compound & space group & case & theory & remark & result & measured \\
\hline
tetragonal Si$_5$C(100) surface & I$\bar{4}$m2 & H-capped slab of thickness 7.1 Å & PBEsol & doubtful: the gap is so narrow that the bands may be crossed or inverted & calculated band-gap energy 0.04 eV & - \\
SC16 GaAs(001) surface & - & t$_{film}$ = 7.1 Å & r2SCAN & - & average nearest-neighbor distance ⟨d$_{NN}$⟩ 2.424 Å; vertical distance between the film's topmost and bottommost nuclei 6.246 Å; shortest interatomic distance 2.407 Å & - \\
tetragonal ordered Ga$_{0.5}$Al$_{0.5}$P & P$\bar{4}$m2 & - & LDA & - & atomic volume 19.9 Å^3/atom & - \\
orthorhombic Ge$_2$ZrTiO$_8$ & C222 & - & HSE06 & - & calculated band-gap energy 4.55 eV & - \\
monoclinic ordered HfSe$_{0.75}$S$_{1.25}$ & Cm & free-standing 2D crystal, 3-layer-thick film & HSE06@PBE & - & calculated band-gap energy 1.56 eV & - \\
delta-Pd$_2$Al$_3$ & - & - & SevenNet-0 (machine-learned potential) & - & atomic volume 16.3 Å^3/atom & - \\
orthorhombic CdHgZnTe$_3$(010) surface & Imm2 & t$_{film}$ = 9.0 Å & PBEsol & - & ionization energy 5.07 eV & - \\
monoclinic Ba$_3$CdFe$_2$O$_6$ & C2/m & - & vdW-DF-cx & - & magnetization M 0.55 Bohr magnetons per atom & - \\
cubic double perovskite Sr$_2$AlTaO$_6$ & - & neutral Li$_{i}$ defect, 40-site supercell, all Δμ = 0 relative to the elemental phases & PET-OMAD-S (machine-learned potential) & - & formation energy 1.17 eV & - \\
orthorhombic AgF$_2$ & - & free-standing 2D crystal, 1 layer thick & r2SCAN+D3(BJ) & - & density of states within about 0.2 eV of the Fermi energy 0.777 states/eV per atom & - \\
monoclinic PdAu$_4$(001) surface & C2/m & t$_{film}$ = 18.0 Å & PBEsol & - & density of states within about 0.2 eV of the Fermi energy 0.348 states/eV per atom & - \\
Ti2Ni2AlSb & R3m & - & B3LYP & - & calculated largest energy gap near the Fermi level 1.404 eV; calculated gap between the highest occupied and lowest unoccupied levels 1.404 eV & - \\
BeZnO2 & P3m1 & (11-20) surface, 4.5 Å film & optB86b-vdW & doubtful: it includes the strain energy of another functional's geometry & surface energy γ 1.04 J/m2 & - \\
alumotantite (AlTaO$_4$) & - & - & PBE & doubtful: it includes the strain energy of another functional's geometry & ΔH$_f$ -2.93 eV per atom & - \\
Au3AgIn & P3m1 & - & PBE & - & atomic volume 21.1 Å^3/atom & - \\
rhombohedral ZrNCl & R$\bar{3}$m & free-standing 2D crystal, 1 layer thick & r2SCAN+rVV10 & - & E$_{vac}$ − E$_{CBM}$ 4.74 eV & - \\
Cs2NaScF6 & Fm-3m & (110) surface, 12.1 Å film & HSE06 & - & E$_{vac}$ − E$_{CBM}$ 1.45 eV & - \\
trigonal ordered Ga$_{0.25}$Al$_{0.75}$N(11$\bar{2}$0) surface & P3m1 & t$_{film}$ = 6.3 Å & PBEsol & - & calculated minimum direct energy gap 2.496 eV & Ga0.25Al0.75N (alloy, P63mc): band gap 5.2 eV (film, doped, 295 K, photoluminescence) \\
orthorhombic SnSi$_5$ & Imm2 & - & HSE06 & - & calculated minimum direct energy gap 1.145 eV & - \\
orthorhombic MgGeN$_2$(100) surface & Pna2$_1$ & t$_{film}$ = 5.6 Å & HSE06@PBE & - & calculated minimum direct energy gap 2.670 eV & MgGeN2 (Pna21): band gap 4.28 eV (film, optical transmittance) \\
Fe2CoNiB4 & Pm & neutral Fe-on-Ni antisite, 32-atom cell & r2SCAN & doubtful & density of states within about 0.4 eV of the Fermi energy 0.489 states/eV per atom; spin polarisation in the vicinity of the Fermi level -22.70 %; total magnetic moment per cell 10.97 Bohr magnetons; largest local spin magnetic moment μ$_{spin}$ 1.815 Bohr magnetons & - \\
monoclinic MgSnZn$_6$O$_8$ & Cm & - & PBEsol & doubtful: the cell and its end members may not have kept one structure & mixing enthalpy with respect to Cm MgZn$_3$O$_4$ and Cm SnZn$_3$O$_4$ 27.17 meV/atom & - \\
monoclinic BiSbSe$_2$Te & C2/m & - & PET-OMAD-S+D3(BJ) (machine-learned potential) & - & ΔH$_f$ -0.24 eV per atom & - \\
rhombohedral InAlAsSb & R3m & P$_{As}$ defect, sublattice concentration 1/7 & PET-OMat-S (machine-learned potential) & - & energy of substitution 0.06 eV & - \\